Calculated properties

* L12 Ni3Ge: DFT-PBE average band velocity magnitude at EF 1.598 10⁵ m/s
* berndtite (SnS2) in P-3m1, trigonal, -2% biaxial strain parallel to (0001): PBE+D3(BJ) bulk elastic modulus 40 GPa; vs experiment: SnS2 (berndtite, P-3m1): bulk modulus = 29 GPa (single crystal, isothermal, linear P-V fit to 5 GPa, static compression)
* ordered Cd0.75Hg0.25S in P-4m2, tetragonal: DFT-PBEsol bulk elastic modulus 61 GPa
* 9R Li in R-3m: DFT (LDA) (remark: doubtful: it includes the strain energy of another functional's geometry) energy relative to bcc -1.48 meV/atom
* wurtzite ZnSe in P63mc, hexagonal, P = 0.5 GPa: HSE06@PBE computed VBM–CBM gap 2.46 eV; vs experiment: ZnSe (wurtzite, P63mc) at ambient pressure: band gap = 2.83 eV
* Pb2SnS2Se in I4/mmm, -0.75% biaxial strain in the (001) plane: DFT-PBEsol atomic volume 25.5 Å^3/atom
* NaNCO in R3m, rhombohedral, P = 2.5 GPa: DFT-PBEsol atomic volume 13.1 Å^3/atom; vs experiment: NaNCO (R3m) at ambient pressure: volume = 13.93 Å³/atom (diffraction)
* TaNbAl6 in Cmmm: DFT-PBE bulk elastic modulus 130 GPa
* B1 SrTe: DFT-PBEsol atomic volume 35.9 Å^3/atom
* ZnLa in Pm-3m, on the lattice of MgLa: DFT-r2SCAN bulk resistivity at room temperature 104.9 uOhm cm
* zinc-blende HgSe in F-43m, at 4 GPa: Stillinger-Weber (force field) atomic volume 26.3 Å^3/atom; vs experiment: HgSe (F-43m) at ambient pressure: volume = 28.15 Å³/atom (diffraction)
* SnAg2Au in P-6m2, hexagonal: MACE-MPA-0 (machine-learned potential) atomic volume 20.2 Å^3/atom
* rock-salt HfC in Fm-3m, cubic: PET-OMat-S (machine-learned potential) atomic volume 12.5 Å^3/atom
* AlRu2W in Fm-3m, cubic: DFT-PBEsol D_calc 12.26 g/cm3, mean NN distance 2.629 Å, a-axis lattice constant 6.071 Å, average W-site bond length (8 nearest neighbors) 2.629 Å
* CdF2 in P42/mnm, tetragonal: GW (G0W0 from PBE) computed VBM–CBM gap 5.62 eV; vs experiment: CdF2 (Fm-3m): band gap = 8.0 eV (approximate)
* hexagonal close-packed Lu, ε_[0001] = -1%, uniaxial: DFT-r2SCAN bulk resistivity at room temperature 47.8 uOhm cm; vs experiment: unstrained Lu (hcp, P63/mmc): resistivity = 55.6 μΩ cm (298 K)